First-principles data

Q: What does hybrid DFT (HSE06) give for the (11-20) surface of CoCu in R-3m (5.0 Å film)?
A: The mean density of states in a window of roughly ±0.2 eV centred on EF is 0.234 states/eV per atom and the highest spin moment of any atom is 2.162 Bohr magnetons.

Q: What does MACE-MPA-0 (machine-learned potential) give for InGaAl4P2As4 in C2/m?
A: The volume per atom is 19 Å^3/atom.

Q: What does PBEsol+DMFT give for D019 MoCo3?
A: The largest lasting magnetic moment of any d shell in the paramagnetic regime is 0.268 Bohr magnetons and the instantaneous d-shell moment (maximum over sites) is 1.772 Bohr magnetons.

Task: estimate the vdW-DF-cx result for N at the O position (N(O)) in Sr2ZrAlO6 in I4/mmm (1 of 18 replaced).
Answer: mean density of states in a window of roughly ±0.4 eV centred on EF 0.456 states/eV per atom

Task: estimate the DFT (PBEsol) result for Ca2Ag in Pnma (remark: without LO-TO splitting).
Answer: highest-frequency Γ mode without LO–TO splitting 169 cm⁻¹

Task: estimate the MVS result for a neutral C vacancy (V(C)) in Sn2Si5C in Pm (supercell size: 32 atoms).
Answer: mean density of states in a window of roughly ±0.4 eV centred on EF 0.166 states/eV per atom

Task: estimate the r2SCAN+rVV10 result for neutral antisite Si on the Mn sublattice (Si(Mn)) (next to 8 Mn and 4 Si) in Mn6GeSi in P4/mmm (supercell size: 32 atoms).
Answer: mean density of states in a window of roughly ±0.4 eV centred on EF 0.619 states/eV per atom, spin polarization around the Fermi energy -33.94 %, net magnetic moment of the simulation cell (spin only) 59.85 Bohr magnetons and highest spin moment of any atom 3.469 Bohr magnetons

Q: What does DFT (r2SCAN) give for Sr8SiGe3O16 in P1 (remark: doubtful)?
A: The directionally averaged hole effective mass (harmonic mean) is 8.444 m_0.

Q: What does DFT (r2SCAN) give for Zr5GeSb3 in P6_3/mcm?
A: The mean density of states in a window of roughly ±0.4 eV centred on EF is 0.451 states/eV per atom.

Task: estimate the DD-PBE0 result for a neutral O vacancy (V(O)) (site 1 of 3) in CdSnGeO5 in C2/c (supercell size: 32 atoms).
Answer: calculated widest band gap in the vicinity of the Fermi level 3.181 eV and calculated highest occupied to lowest unoccupied eigenvalue gap 3.181 eV

Q: What does DFT (r2SCAN) give for the (10-10) surface of ScAg3Zn2 in P6_3/mmc (7.7 Å slab)?
A: The γ_surf is 1.2 J/m^2.

Q: What does DFT (r2SCAN) give for Fe at the Pd position (Fe(Pd)) (site 2 of 2) in PtPd3Te8 in P-3m1 (1 of 9 replaced)?
A: The mean density of states in a window of roughly ±0.4 eV centred on EF is 0.451 states/eV per atom.

Task: estimate the r2SCAN+D3(BJ)-ATM result for a neutral Se vacancy (V(Se)) in Cd2Zn2S3Se in P2 (supercell size: 32 atoms) (remark: doubtful: this method may have relaxed the cell to another structure than the given one).
Answer: calculated widest band gap in the vicinity of the Fermi level 2.226 eV and calculated highest occupied to lowest unoccupied eigenvalue gap 2.226 eV

Q: What does hybrid DFT (HSE06) give for La at the Sr position (La(Sr)) in SrMgH4 in Cmc2_1 (1 of 8 replaced)?
A: The substitution energy is 0.6 eV.

Q: What does MS2 give for the (100) surface of InGa2As2Sb in Imm2 (8.4 Å film)?
A: The ionization energy is 4.9 eV.

Q: What does MACE-MPA-0 (machine-learned potential) give for Fe2PdNi in I4/mmm?
A: The elastic constant C44 is 96.50 GPa and the Poisson's ratio νH in the Hill approximation is 0.314.

Q: What does hybrid DFT (HSE06) give for the (10-11) surface of Cr2Pd2C in R-3m (9.6 Å film) (remark: doubtful)?
A: The E_vac − EF is 4.4 eV.

Q: What does hybrid DFT (HSE06) give for the (010) surface of cobaltite (CoAsS) (5.5 Å slab)?
A: The average nearest-neighbor distance ⟨dNN⟩ is 2.195 Å, the distance between the top and bottom atomic planes of the slab is 3.959 Å and the smallest interatomic separation is 2.154 Å.

Q: What does HSE06+D3(BJ) give for Ta6S11Br in P3 (widely separated impurity pair)?
A: The mean density of states in a window of roughly ±0.4 eV centred on EF is 0.433 states/eV per atom.

Q: What does DFT (r2SCAN) give for the (100) surface of Zr2FeSi2 in P4/mbm (9.2 Å film)?
A: The mean density of states in a window of roughly ±0.2 eV centred on EF is 0.646 states/eV per atom.

Q: What does rSCAN give for the (110) surface of L21 Co2MnGa (4.0 Å slab) (remark: doubtful: it includes the strain energy of another functional's geometry)?
A: The γ_surf is 2.1 J/m^2.

Task: estimate the DFT (r2SCAN) result for EuCuGa3 in I4mm (remark: not the ground state).
Answer: volume per atom 19 Å^3/atom
In the lab, it shows a volume of 19.39 Å³/atom (293 K, diffraction).

Q: What does hybrid DFT (HSE06) give for the (10-10) surface of Y6Ga2Al in P-62m (20.2 Å film)?
A: The E_vac − EF is 2.7 eV.

Q: What does DFT (r2SCAN) give for a film, in (10-10) orientation, of MgSc3In2 (approx. thickness: 9 Å, orientation: {211} (parent cubic basis))?
A: The E_vac − EF is 3.6 eV.

Q: What does r2SCAN+D3(BJ)+SOC give for a sheet of Sn2PtS6 in C2/m (1 layer)?
A: The electron effective mass m* is 0.78 m_0.

Q: What does DFT (PBEsol) give for CdS in P42/mnm?
A: The formation energy per atom is -0.6 eV atom⁻¹.
In the lab, CdS (ZnS type) shows a formation enthalpy of -162 kJ/mol.

Q: What does LAK give for a neutral Pd vacancy (V(Pd)) in MnPdP in P4/nmm (supercell size: 24 atoms)?
A: The mean density of states in a window of roughly ±0.4 eV centred on EF is 0.437 states/eV per atom, the spin polarization around the Fermi energy is -10.82 %, the net magnetic moment of the simulation cell (spin only) is 17.82 Bohr magnetons and the highest spin moment of any atom is 2.596 Bohr magnetons.

Task: estimate the DFT (PBEsol) result for Na at the Ag position (Na(Ag)) in Ti2Ag in I4/mmm (1 of 9 replaced).
Answer: substitution energy 1.7 eV

Task: estimate the SG4 result for the (010) surface of PdCu5Zn6 in Cmmm (5.7 Å slab).
Answer: calculated band gap 0.0 eV

Task: estimate the DFT (PBEsol) result for TaCrMo4 in P2/m.
Answer: lattice constant a 4.398 Å, b-axis length 4.394 Å, c-axis length 5.157 Å, mass density 11.35 g/cm^3, average nearest-neighbor distance ⟨dNN⟩ 2.690 Å and avg. distance from Ta to its 8 NNs 2.696 Å

Q: What does rev-vdW-DF2 give for a sheet of Hf2TaTe6 in C2/m (1 layer)?
A: The calculated band gap is 0.0 eV.

Task: estimate the optB88-vdW result for a neutral In vacancy (V(In)) (site 5 of 6) in In6GaTe4Se3 in Cm (vs. pure elements, 42 atoms/cell) (remark: doubtful: it includes the strain energy of another functional's geometry).
Answer: defect formation enthalpy ΔHf 0.6 eV